Calculated properties

[Tersoff (force field)] wurtzite ZnO in P63mc, -1.2% biaxial strain in the (10-10) plane: volume per atom = 11.7 Å³ per atom; vs measured: unstrained ZnO (P63mc): volume = 11.80 Å³/atom (diffraction)
[PET-OMat-S (machine-learned potential)] trigonal In2GaN3 in P3m1, no. 156: volume per atom = 14.6 Å³ per atom
[BEEF-vdW] monoclinic Ge6Se5Te in C2/m, no. 12: volume per atom = 25.3 Å³ per atom
[r2SCAN+D3(BJ)] trigonal NbW3S5Te3 in P3m1, no. 156: volume per atom = 20.8 Å³ per atom
[vdW-DF3-opt2] tetragonal SrCuOF in P4/nmm, no. 129: volume per atom = 13.4 Å³ per atom
[DFT-r2SCAN] orthorhombic Ca8BiPTe4Br2 in C222, no. 21: volume per atom = 31.0 Å³ per atom
[DFT-PBEsol] HfSTe in F-43m: volume per atom = 26.7 Å³ per atom
[optPBE-vdW] rhombohedral BaPdMnGa in R3m, no. 160: volume per atom = 24.8 Å³ per atom
[HSE06+D3(BJ)] triclinic C20H14N2O8 in P-1, no. 2, at 8 gigapascals (remark: doubtful: the cell isn't fully relaxed): volume per atom = 7.6 Å³ per atom; vs measured: C20H14N2O8 (P-1) at ambient pressure: volume = 9.84 Å³/atom (296 K, diffraction)
[DFT-PBEsol] monoclinic HfTaNb4B8 in C2/m, no. 12, under biaxial strain of +2.25% in the (001) plane: volume per atom = 10.8 Å³ per atom
[DFT-PBEsol] monoclinic Ca2Fe2Sn2C in C2/m, no. 12: volume per atom = 18.9 Å³ per atom
[DFT-PBEsol] orthorhombic ordered MgS0.2Se0.8 in Immm, no. 71: volume per atom = 19.6 Å³ per atom
[DFT-PBEsol] trigonal Cd2Zn2S3Se in P3m1, no. 156: volume per atom = 22.8 Å³ per atom
[BLYP] cubic PbHg3S4 in P-43m, no. 215: volume per atom = 31.2 Å³ per atom
[r2SCAN+D3(BJ)-ATM] triclinic C6H10Cl4N4Sn in P-1, no. 2, at 4 gigapascals: volume per atom = 11.1 Å³ per atom
[PET-OMat-S (machine-learned potential)] hexagonal Laves phase Mn2Co3Ge: volume per atom = 12.5 Å³ per atom